Calculated properties

1. Si2CSn (space group Pmm2): PET-OMAD-S (machine-learned potential) formation energy from the elements 0.44 eV atom⁻¹
2. Ti2CN (space group C2/m), R-3m order: PBEsol N(E) within ~0.4 eV of E_F 0.310 states/eV per atom, energy difference ΔE with respect to the C2/m ordered configuration 2.156 meV per atom
3. Ni₂Pt₂GeSi₃ (space group Pm, monoclinic), at 2.5 GPa: PBEsol length of lattice vector a 5.843 Å, unit-cell parameter b 3.483 Å, c lattice constant 10.66 Å, density ρ 10.17 g/cm^3, mean nearest-neighbour (NN) spacing 2.344 Å, min. Ni–1NN distance 2.259 Å
4. Co3Sn2 (space group R-3m), +3% biaxial strain in the (0001) plane: PBE (remark: doubtful) energy difference ΔE with respect to the unstrained lattice 19.56 meV per atom, average in-plane normal stress (+ tensile, − compressive) 5.929 GPa
5. tantalum vanadium oxide Ta₃VO₈ (space group P2/m, monoclinic), +2% biaxial strain in the (001) plane: PBE N(E) within ~0.4 eV of E_F 0.464 states/eV per atom, spin polarisation in the vicinity of the Fermi level 33.56 %, highest spin moment of any atom 2.101 μB, average in-plane normal stress (+ tensile, − compressive) 4.430 GPa
6. hafnium vanadium carbide Hf₂VC₃ (space group I4/mmm, tetragonal): PBEsol cell volume per atom 11.2 A^3/atom
7. magnesium mercury selenide MgHgSe₂ (space group P3m1, trigonal): AM05 cell volume per atom 27.9 A^3/atom
8. cadmium zinc oxide CdZn₅O₆ (space group P3m1, trigonal), on the lattice of MgZn5O6: r²SCAN computed E_g^dir 0.585 eV
9. Zr-Cd compound ZrCd₂ (space group Fd3̄m, cubic): PBEsol cell volume per atom 20.5 A^3/atom
10. manganese nickel zinc oxide Mn₅Ni₄Zn₃O₁₆ (space group P4̄m2, tetragonal): r²SCAN computed gap between occupied and unoccupied bands at the sampled k-points (may overestimate the band gap, reported as 0 below 0.1 eV) 0.00 eV
11. tantalum vanadium titanium silicide Ta₂VTiSi₄ (space group Pmm2, orthorhombic): PBEsol cell volume per atom 14.7 A^3/atom
12. Pt-Ag compound PtAg₃ (space group Pm3̄m, cubic): r²SCAN cell volume per atom 16.7 A^3/atom
13. Mn-Fe compound MnFe₄ (space group I4/mmm, tetragonal): PBEsol (remark: doubtful) N(E) within ~0.2 eV of E_F 0.966 states/eV per atom, spin polarisation in the vicinity of the Fermi level 8.60 %, highest spin moment of any atom 2.419 μB
14. barium calcium hafnium oxide BaCaHf₂O₆ (space group I4̄2m, tetragonal), at 4.5 GPa: r2SCAN+D3(BJ)-ATM cell volume per atom 13.3 A^3/atom
15. MnFePt3Ni3 (space group Pmm2): revPBE N(E) within ~0.2 eV of E_F 0.667 states/eV per atom, spin polarisation in the vicinity of the Fermi level -24.64 %, highest spin moment of any atom 3.466 μB
16. In₂Al₂PBi₃ (space group Pmm2, orthorhombic): AM05 (remark: doubtful: it includes the strain energy of another functional's geometry) formation energy from the elements 0.01 eV atom⁻¹
17. Mg-Cd compound Mg₂Cd (space group Cmcm, orthorhombic), +0.8% uniaxial strain along [010]: MACE-MPA-0 (machine-learned potential) cell volume per atom 22.0 A^3/atom
18. ytterbium manganese antimonide YbMn₂Sb₂ (space group P3̄m1, trigonal), -3% biaxial strain in the (0001) plane, other dimensions held: PBEsol mean nearest-neighbour (NN) spacing 2.658 Å, min. Mn–1NN distance 2.560 Å, longest Mn bond length in the first coordination shell 2.881 Å
19. indium silver phosphide In₃Ag₃P₂ (space group Pmmm, orthorhombic), on the lattice of Na3Ag3P2: PBEsol N(E) within ~0.2 eV of E_F 0.527 states/eV per atom
20. Nb₅C₂N₃ (space group Immm, orthorhombic), +2.4% biaxial strain in the (001) plane: LDA N(E) within ~0.2 eV of E_F 0.444 states/eV per atom
21. Ti₇CN₆ (space group R3̄m, rhombohedral): PET-OMat-S (machine-learned potential) formation energy from the elements -1.66 eV atom⁻¹
22. tantalum platinum silicide TaPtSi₂ (space group Pmn2₁, orthorhombic): PET-OMAD-S (machine-learned potential) Hill shear modulus 50.28 GPa, Hill Young's modulus E_H 139.0 GPa
23. tungsten molybdenum sulfide WMo₂S₆, nanosheet: RPBE+SOC hole effective mass (harmonic mean over directions) 0.471 mₑ
24. CsCl-type HfOs: PW91 N(E) within ~0.2 eV of E_F 0.147 states/eV per atom
25. barium strontium titanium oxide BaSr₂Ti₃O₉ (space group P3̄m1, trigonal), -2% biaxial strain in the (0001) plane: rigid-ion Morse (force field) energy difference ΔE with respect to the unstrained lattice 12.27 meV per atom, average in-plane normal stress (+ tensile, − compressive) -8.261 GPa
26. Pb3CdSn2S6 (space group Cmmm), +1.5% biaxial strain in the (100) plane: r²SCAN (remark: doubtful: the average over energy may be far from the value at the Fermi level itself, and can even change the other way) N(E) within ~0.4 eV of E_F 0.023 states/eV per atom
27. zinc cadmium telluride Zn₂CdTe₃ (space group Cmc2₁, orthorhombic): HSE06@PBE computed E_g^dir 1.829 eV
28. magnesium zinc oxide Mg₃ZnO₄ (space group Pm3̄m, cubic), +1.6% biaxial strain in the (001) plane: HSE06@PBE computed band gap 3.81 eV
29. cobalt monosilicide (CoSi) (space group P6₃/mmc, hexagonal): PBEsol bulk modulus B 199 GPa [experiment: CoSi (P213): bulk modulus 207 GPa]
30. wurtzite MgO (space group P63mc): PBE energy relative to the R3̄m phase 11.97 meV per atom
31. potassium dichloroargentate (KAgCl₂) (space group P3̄m1, trigonal), on the lattice of RbAgCl2: PW91 computed E_g^dir 2.707 eV
32. chalcopyrite zinc silicon arsenide: PBEsol length of lattice vector a 5.590 Å, c lattice constant 10.92 Å, density ρ 4.737 g/cm^3, mean nearest-neighbour (NN) spacing 2.385 Å, min. Si–1NN distance 2.368 Å, longest Si bond length in the first coordination shell 2.368 Å [experiment: a = 5.61, c = 10.88 Å (chalcopyrite, 298 K), density 4.7 g/cm³ (chalcopyrite)]